First-principles data

At the revTPSS level, B2 RhGa (space group Pm-3m) shows a formation energy of -0.77 eV atom⁻¹. Experimentally, it has a formation enthalpy of -146.4 kJ/mol (powder, high-temperature direct synthesis calorimetry).

According to DFT-LDA, GaV4S8 (space group F-43m) has a formation energy of -1.05 eV atom⁻¹.

According to DFT (PBE), ScOs2 (space group P6_3/mmc) has a formation energy of -0.38 eV atom⁻¹.

According to HSEsol, ScSI (space group Pmmn) has a formation energy of -1.88 eV atom⁻¹.

At the r²SCAN+D4 level, rock-salt ZrC (space group Fm-3m) shows a formation energy of -1.02 eV atom⁻¹. Measurements on it find a formation enthalpy of -202 kJ/mol (cubic, 298 K).

According to PET-MAD (a learned potential that was trained on r²SCAN), at its own relaxed structure and not DFT's, LiH (space group Fm-3m) has a formation energy of -0.47 eV atom⁻¹. Experiment gives it a formation enthalpy of -0.472 eV/atom (NaCl type, 298 K).

According to MS2, rocksalt LaSb has a formation energy of -1.29 eV atom⁻¹. Measurements on LaSb (Fm-3m) find a formation enthalpy of -261.1 kJ/mol (300 K, direct-reaction isoperibol calorimetry).

At the r²SCAN+D4 level, CdI2-type NiTe2 shows a formation energy of -0.24 eV atom⁻¹. In experiments on it, the formation enthalpy is -21 kcal/mol (298 K).

According to rev-vdW-DF2, CuAl2O4 spinel has a formation energy of -2.43 eV atom⁻¹. Measurements on CuAl2O4 (Fd-3m) find a formation enthalpy of -1824 kJ/mol (powder, DSC of the reaction with CO).

At the PBE0 level, orthorhombic NaBF4 shows a formation energy of -3.10 eV atom⁻¹. When NaBF4 (Cmcm) is measured, the formation enthalpy is -1844.7 kJ/mol (298 K).

At the PET-MAD (a learned potential that was trained on r²SCAN), at its own relaxed structure and not DFT's level, orthorhombic GeS (space group Pnma) shows a formation energy of -0.24 eV atom⁻¹. Measurements on it find a formation enthalpy of -0.358 eV/atom (orthorhombic).

At the DFT (r2SCAN) level, BiSeI (space group Pnma) shows a formation energy of -0.49 eV atom⁻¹. In the lab, it shows a formation enthalpy of -103 kJ/mol, or -0.355 eV per atom (at 298 K, by electromotive force measurements).